[r2SCAN+U+rVV10] rhombohedral MnGe2Te4 (No. 166): maximum on-site magnetic moment = 4.28 μB, μ0M = 0.00 T, spin polarization ratio at the Fermi energy (absolute value) = 0.00 %, energy change from FM to the most stable non-FM ordering = -30 meV per magnetic atom
[HSE] Gd15YCu16O48 (R3) (remark: the magnetic order is undecided): maximum on-site magnetic moment = 6.87 μB, μ0M = 0.09 T
[r2SCAN+U] orthorhombic VP2O7 (No. 43): maximum on-site magnetic moment = 0.72 μB, μ0M = 0.00 T, energy change from FM to the most stable non-FM ordering = -1 meV per magnetic atom
[r²SCAN] orthorhombic Co2Mo (No. 63): maximum on-site magnetic moment = 1.43 μB, μ0M = 0.00 T, spin polarization ratio at the Fermi energy (absolute value) = 0.00 %, energy change from FM to the most stable non-FM ordering = -29 meV per magnetic atom
[r²SCAN] rhombohedral Fe5Ge2 (No. 166): maximum on-site magnetic moment = 2.80 μB, μ0M = 1.63 T, spin polarization ratio at the Fermi energy (absolute value) = 46 %, energy change from FM to the most stable non-FM ordering = 36 meV per magnetic atom
[r2SCAN+rVV10] monoclinic Ga9Sr19N9 (No. 12) (remark: the magnetic order is undecided): maximum on-site magnetic moment = 0.15 μB, μ0M = 0.00 T, spin polarization ratio at the Fermi energy (absolute value) = 25 %, energy change from FM to the most stable non-FM ordering = 1 meV per magnetic atom
[r²SCAN] orthorhombic PdCoSi (No. 62): maximum on-site magnetic moment = 0.76 μB, μ0M = 0.22 T, spin polarization ratio at the Fermi energy (absolute value) = 46 %, energy change from FM to the most stable non-FM ordering = 11 meV per magnetic atom
[r²SCAN] hexagonal Mn6ScGe6 (No. 191): maximum on-site magnetic moment = 2.42 μB, μ0M = 0.00 T, spin polarization ratio at the Fermi energy (absolute value) = 0.00 %, energy change from FM to the most stable non-FM ordering = -15 meV per magnetic atom [experimental value: ordered moment = 1.94 μB (for Mn, 300 K, neutron powder diffraction)]
[r²SCAN] Mn3GaC (Pm-3m): maximum on-site magnetic moment = 3.09 μB, μ0M = 0.00 T, spin polarization ratio at the Fermi energy (absolute value) = 0.00 %, energy change from FM to the most stable non-FM ordering = -16 meV per magnetic atom [experimental value: ordered moment = 1.54 μB (powder, for Mn, 150 K, neutron diffraction), saturation moment per atom = 0.852 μB (cubic perovskite, ferromagnetic cubic phase)]
[r²SCAN] hexagonal MgCa5 (No. 189): maximum on-site magnetic moment = 0.17 μB, μ0M = 0.01 T, spin polarization ratio at the Fermi energy (absolute value) = 57 %, energy change from FM to the most stable non-FM ordering = 61 meV per magnetic atom
[r2SCAN+U] triclinic RuNi15Sr16O48 (No. 1) (remark: the magnetic order is undecided): maximum on-site magnetic moment = 1.40 μB, μ0M = 0.02 T
[r²SCAN] Zr15VO32 (P1) (remark: the magnetic order is undecided): maximum on-site magnetic moment = 0.83 μB, μ0M = 0.02 T, energy change from FM to the most stable non-FM ordering = 0.0 meV per magnetic atom